Simulation summary

rock salt SnP / r2SCAN+rVV10 / volume: 21 Å³ per atom
AgAu2BiO [P1] / r2SCAN+rVV10 / volume: 19 Å³ per atom
YGaMoO6 [P212121] / r2SCAN meta-GGA / volume: 12 Å³ per atom
GeSbBr8 [P-1] / r2SCAN+rVV10 / volume: 35 Å³ per atom
Cu2Ge2Te3 [P-1] / r2SCAN+rVV10 / volume: 26 Å³ per atom
O1-NiO2 / r2SCAN+rVV10 / volume: 10 Å³ per atom
In23C40F37 [P1], no spin / r2SCAN+rVV10 / volume: 14 Å³ per atom
Zn3WO5 [P3] / r2SCAN meta-GGA / volume: 12 Å³ per atom
AlScMgSe4 [Imma] / r2SCAN meta-GGA / volume: 23 Å³ per atom
Ga2RuOS2 [I4/mmm] / r2SCAN+rVV10 / volume: 14 Å³ per atom
Y2Co2O7 [Fd-3m] / r2SCAN+U / volume: 11 Å³ per atom
AgFe [P4/mmm] / r2SCAN meta-GGA / volume: 15 Å³ per atom
MgSbTe [Pm] / r2SCAN+rVV10 / volume: 32 Å³ per atom
CaSnO6C2 [Cmmm] / r2SCAN meta-GGA / volume: 13 Å³ per atom
BiRaO3 [R3] / r2SCAN meta-GGA / volume: 19 Å³ per atom
Al2MnCaO6 [P21/c] / r2SCAN+U / volume: 10 Å³ per atom
CaMg12V5O18 [Cm] / r2SCAN+U / volume: 10 Å³ per atom
rutile VO2 [P42/mnm] / r2SCAN+U / volume: 10 Å³ per atom [lab value: volume 9.77 Å³/atom (diffraction)]
SnSc2Se5 [P-6m2] / r2SCAN+rVV10 / volume: 25 Å³ per atom
Co5SiP2 [P4/nmm] / r2SCAN+rVV10 / volume: 11 Å³ per atom
HfSc2MnSe6 [P31c] / r2SCAN+rVV10 / volume: 24 Å³ per atom
BeBaB5 [P4mm] / r2SCAN meta-GGA / volume: 12 Å³ per atom
MgGeBi2 [R3m] / r2SCAN+rVV10 / volume: 29 Å³ per atom
AgSr2F7 [P-1] / r2SCAN+rVV10 / volume: 14 Å³ per atom